Computed values

monoclinic Tl2CaBr4 (1 0 0) surface (space group C2/m), 6.1 Å thick film / HSE06 / electron affinity 2.54 eV
CaMoO4 (space group I41/amd), (110) surface, 7.8 Å film / MS1 / calculated lowest direct bandgap 4.136 eV; vs experimental value: bulk CaMoO4 (I41/a): band gap = 4.76 eV (single crystal, optical absorption edge)
tetragonal Al3CuFe2 (space group P4/mmm) / PBEsol+DMFT / largest persistent d-electron local moment in the paramagnet 0.348 μ_B / largest instantaneous d-electron local moment 1.641 μ_B / ratio of the quasiparticle effective mass to the band mass 1.456
beta-Sr2SiO4 (space group P21/c), Ga substituting for Si, 1 in 4 / HSE06 / calculated largest energy gap near the Fermi level 3.572 eV / calculated E_LUMO − E_HOMO 2.193 eV / total magnetization of the cell 1 μ_B / largest local spin magnetic moment μ_spin 0.550 μ_B